Simulation summary

Q: What does PBE give for a Pb4TeSSe2(110) slab (#99) (12.3 Å thick film) (remark: doubtful: it includes the strain energy of another functional's geometry)?
A: The surface energy γ is 0.1 J/m2.

Q: What does GFN1-xTB (tight binding) give for Si2GeC (#115)?
A: The DOS near EF (about ±0.4 eV) is 0.112 states/eV per atom, the Voigt–Reuss–Hill shear modulus is 65.79 GPa, the VRH Young's modulus is 167.9 GPa, the Poisson's ratio νH in the Hill approximation is 0.276, the polycrystalline longitudinal elastic wave velocity vl is 7.707 km s⁻¹ and the vt (polycrystal) is 4.284 km s⁻¹.

Q: What does PBEsol give for a neutral fluorine vacancy in Li4NF (#88) (24-atom supercell, referenced to the pure elements)?
A: The formation enthalpy is 6.2 eV.

Q: What does HSE06@PBE give for a MgK2H2F2(001) slab (#139) (13.3 Å thick film)?
A: The computed Eg is 4.4 eV.

Task: estimate the r²SCAN+D3(BJ) result for Ga3Al3AsP5 (#8) (remark: doubtful: it includes the strain energy of another functional's geometry).
Answer: ΔH_mix relative to AlGaAs2 (Cm) and AlGaP2 (Cm) 0.473 meV per atom

Q: What does LDA give for an ordered SnSe0.5Te0.5(100) slab (#12) (21.3 Å thick film)?
A: The surface energy γ is 0.4 J/m2.

Task: estimate the PBE result for a substitutional hafnium impurity at the molybdenum site in Mo2Ti2C3Si (#194) (8.33% Hf substitution).
Answer: unit-cell parameter a 3.082 Å, cell length c 22.88 Å, ⟨dNN⟩ (dopant site, 6-fold coordination) 2.245 Å and relative change in volume per atom 0.732 %

Experiment gives CaF2 (Fm-3m) an ionisation energy of 11.96 eV (printed as work function, Fermi energy plus half the gap).
Q: What does PBE give for a calcium fluoride(010) slab (#26) (16.7 Å thick film)?
A: The valence band maximum below the vacuum level is 7.9 eV.

Experimentally, MgO2 (Pa-3) has an optical gap of 4.41 eV (nanostructure, UV-Vis absorption).
Q: What does HSE06@PBE give for a magnesium peroxide(11-20) slab (#166) (6.3 Å thick film)?
A: The computed direct band gap is 4.448 eV.

Q: What does r2SCAN give for Sb substituting for Ge in GeSiC2 (P-4m2) (1 in 8)?
A: The energy of substitution is 3.1 eV.

Task: estimate the PET-MAD-S 1.6 (machine-learned potential) result for the (100) surface of LaAl4 (I4/mmm) (6.5 Å film).
Answer: surface energy γ 1.0 J/m2

Task: estimate the PET-OMat-S (machine-learned potential) result for a neutral N vacancy (next to 3 Hf and 3 Nb) in Hf3Nb2CN4 (R-3m) (40-atom cell, from the pure elements).
Answer: formation enthalpy 2.3 eV

As measured, bulk MgO (Fm-3m) has a band gap of 7.6 eV.
Task: estimate the PBEsol result for a magnesium oxide(001) slab (4.2 Å thick film).
Answer: computed direct band gap 3.417 eV

Q: What does PBE give for a BaSeS(010) slab (#9) (9.9 Å thick film)?
A: The surface energy γ is 0.5 J/m2.

Task: estimate the r2SCAN result for a neutral Zn vacancy in BaZnAsF (P4/nmm) (32-atom cell, from the pure elements) (remark: doubtful).
Answer: formation enthalpy 1.9 eV

Task: estimate the PET-MAD-S 1.6 (machine-learned potential) result for the (11-20) surface of In2GaAlN4 (R3m) (6.7 Å film).
Answer: surface energy γ 1.5 J/m2

Task: estimate the PBE result for a silicon(110) slab (13.6 Å slab, dangling bonds saturated with H).
Answer: surface energy referenced to the bulk and molecular H2 0.142 J/m2

Task: estimate the PBEsol result for a substitutional phosphorus impurity at the arsenic site in Cu3AsS4 (#31) (site fraction 1/4) (remark: doubtful: it includes the strain energy of another functional's geometry).
Answer: energy of substitution -0.7 eV

Q: What does PBEsol give for GaIn2AsSb2 (#156)?
A: The c44 is 21.64 GPa, the Poisson's ratio νH in the Hill approximation is 0.295, the theoretical Vickers hardness (Hv, empirical model) is 3.505 GPa, the polycrystalline longitudinal elastic wave velocity vl is 3.772 km s⁻¹, the vt (polycrystal) is 2.035 km s⁻¹ and the Debye temperature ΘD from the average sound velocity is 216.4 K.

Q: What does PBE give for the (101) surface of RbFe2Bi2 (I4/mmm) (7.0 Å film)?
A: The DOS near EF (about ±0.2 eV) is 0.704 states/eV per atom, the spin polarization P close to the Fermi level is 1.75 % and the largest single-site spin moment (m_max) is 2.749 μB.

Q: What does rSCAN give for ordered LiI0.5Cl0.5 (#123) (remark: doubtful: it includes the strain energy of another functional's geometry)?
A: The ΔH_mix relative to LiCl (Fm-3m) and LiI (Fm-3m) is 83.87 meV per atom.

Task: estimate the PBE+D3(BJ) result for neutral antisite antimony on the tellurium sublattice (6-fold site) in rhombohedral antimony telluride (#166) ((0001)-oriented, in-plane biaxial strain of +2%, supercell size 35 atoms).
Answer: average displacement of first-nearest-neighbor atoms away from the defect site -0.070 Å and maximum displacement of a host atom from its unrelaxed position 0.072 Å

Q: What does mBJ give for a substitutional gold impurity at the magnesium site (6-fold site) in Sn3Mg2O8 (#186) (site fraction 1/4)?
A: The net magnetic moment of the simulation cell (spin only) is 1 μB and the largest single-site spin moment (m_max) is 0.602 μB.

Task: estimate the LDA result for a substitutional gallium impurity at the cobalt site (site 4 of 4) in NiCo4Fe (#156) (6.25% Ga-doped, under +1% (0001) epitaxial strain).
Answer: DOS near EF (about ±0.4 eV) 1.275 states/eV per atom, spin polarization P close to the Fermi level -23.67 %, net magnetic moment of the simulation cell (spin only) 32.71 μB and largest single-site spin moment (m_max) 2.089 μB

Q: What does PBEsol give for a neutral tin vacancy in ordered Sn0.25Si0.25Ge0.5 (#160) (simulation box of 28 atoms)?
A: The average displacement of first-nearest-neighbor atoms away from the defect site is -0.540 Å and the maximum displacement of a host atom from its unrelaxed position is 0.690 Å.

Q: What does PBEsol give for a NiRuSi4(100) slab (#12) (12.4 Å thick film)?
A: The electron work function is 5.0 eV.

Q: What does PBEsol give for the (010) surface of Ge2N2O (Cmc21) (5.8 Å film)?
A: The conduction band minimum below the vacuum level is 4.9 eV.

Q: What does vdW-DF-cx give for a neutral tungsten vacancy in TaWSe3Te (#156) (simulation box of 24 atoms)?
A: The DOS near EF (about ±0.4 eV) is 0.795 states/eV per atom.

Q: What does PBEsol give for ordered Si0.5Ge0.5 (#36)?
A: The volume is 21 Å³ per atom.

Task: estimate the r2SCAN result for a neutral arsenic vacancy (next to 2 Ga and 2 In) in AlGa2InAs4 (#115) (simulation box of 64 atoms).
Answer: computed largest Eg near the Fermi energy 0.563 eV and computed energy gap between occupied and unoccupied states 0.023 eV

Task: estimate the PBE result for the (11-20) surface of RuIr (R-3m) (9.4 Å film).
Answer: DOS near EF (about ±0.2 eV) 1.201 states/eV per atom

Q: What does PBEsol give for AuCuO (Cmme)?
A: The unit-cell parameter a is 6.093 Å and the cell length c is 4.236 Å.